First-principles data

formula	space group	case	method	remark	result	expt.
GaIn7Se8	No. 8	two-dimensional structure, 1 layer	DFT-LDA	doubtful	electron affinity 4.58 eV	-
LaO4Sb	No. 15	phosphorus at the oxygen position (4-fold site), 1 in 16	r2SCAN meta-GGA	-	net spin moment of the cell 1 μB; largest spin moment on one atom 0.474 μB	-
B2BaRh2	No. 139	(101) surface plane, 3.7 Å film	PBEsol+DMFT	-	largest lasting moment of a d shell in the paramagnet 0.043 μB; largest instantaneous moment of a d shell 1.172 μB; mass enhancement of the quasiparticles 1.030	-
AlAsGa2Te3	No. 8	(010) surface plane, 4.1 Å film	GGA-PBEsol	-	ionization energy 5.50 eV	-
BMg3N3	No. 123	-	GGA-PBEsol	-	volume 10.7 Å³ per atom	BMg3N3 (P63/mmc): volume = 12.46 Å³/atom (diffraction)
Ga4La9	No. 87	(110) surface plane, 8.6 Å film	HSE06 hybrid DFT	doubtful: it includes the strain energy of another functional's geometry	surface energy 0.98 J/m²	-
FeV2W	No. 225	manganese at the vanadium position, 1 in 16	r2SCAN meta-GGA	doubtful: the cells may be in different spin or electronic states, so their differences needn't come from the stated change	substitution energy -1.39 eV	-
HfO8TiW2	No. 44	neutral antisite hafnium on the tungsten sublattice (site 1 of 2), 36-atom cell, from the pure elements	GGA-PBEsol	-	formation energy -4.76 eV	-
cubic In2O3	-	nickel at the indium position (site 1 of 2), 1 in 16	r2SCAN meta-GGA	-	lattice constant a 10.10 Å; mean distance from the doped site to its 6 nearest neighbours 2.047 Å; change in volume per atom -1.618 %	-
CuFeSb	No. 160	-	HSE06 hybrid DFT	-	density of states within about 0.2 eV of the Fermi level 0.309 states/eV per atom; spin polarisation near the Fermi level -9.11 %; largest spin moment on one atom 3.225 μB	CuFeSb (P4/nmm): ordered moment = 1.5 μB (for Fe, neutron powder diffraction)
Ba6Ni5O15	No. 155	yttrium at the barium position (8-fold site), 1 in 6	r2SCAN meta-GGA	-	lattice constant a 9.766 Å; lattice constant c 12.77 Å; mean distance from the doped site to its 8 nearest neighbours 2.490 Å; change in volume per atom -3.408 %	-
MgCd7Te8	R3m	Sb substituting for Te (site 2 of 8), 1 in 24	DFT-LDA	doubtful: it includes the strain energy of another functional's geometry	substitution energy 1.54 eV	-
AuTi2	No. 139	(001) surface plane, 16.7 Å film	r²SCAN+rVV10	-	work function 4.26 eV	-
Ca5Ge3	No. 140	antimony at the germanium position (8-fold site), 1 in 12	GGA-PBEsol	-	substitution energy -1.35 eV	-
SrInB2O6	R-3	Pb substituting for In, 1 in 4	r2SCAN meta-GGA	-	density of states within about 0.4 eV of the Fermi level 0.416 states/eV per atom	-
PtZn3	No. 139	(100) surface plane, 9.3 Å film	GGA-PBEsol	-	density of states within about 0.2 eV of the Fermi level 0.276 states/eV per atom	-
AlAuCa	No. 189	(10-10) surface plane, 18.5 Å film	GGA-PBEsol	-	surface energy 0.98 J/m²	-
MoRh	No. 123	-	MS0	-	calculated band gap 0.00 eV	MoRh (phase not stated): band gap = 0 eV (a metal, no gap)
Co4NbW	No. 164	zirconium at the niobium position, 1 in 6	OFR2	doubtful: it includes the strain energy of another functional's geometry	substitution energy -0.14 eV	-
STe3Zn4	No. 121	-	GGA-PBEsol	-	formation energy -0.48 eV per atom	-
BaSi	No. 62	(010) surface plane, 10.2 Å film	vdW-DF-cx	-	work function 2.67 eV	-
Al5Mo	No. 182	indium at the aluminum position (site 2 of 3), 1 in 30	HSE06 hybrid DFT	-	density of states within about 0.4 eV of the Fermi level 0.152 states/eV per atom	-
CdAt2	R-3m	sheet, 2 layers	rVV10	-	hole mass (harmonic mean over directions) 0.473 m_e	-
LaRu2Sb2	-	(101) film, about 8 Å thick (on the ordered crystal's own axes), with P for the outermost Sb	GGA-PBEsol	-	mean distance to the nearest neighbour 2.419 Å; height between the outermost atoms 6.445 Å; distance from a replaced site to the nearest atom of the rest of the film 2.266 Å	-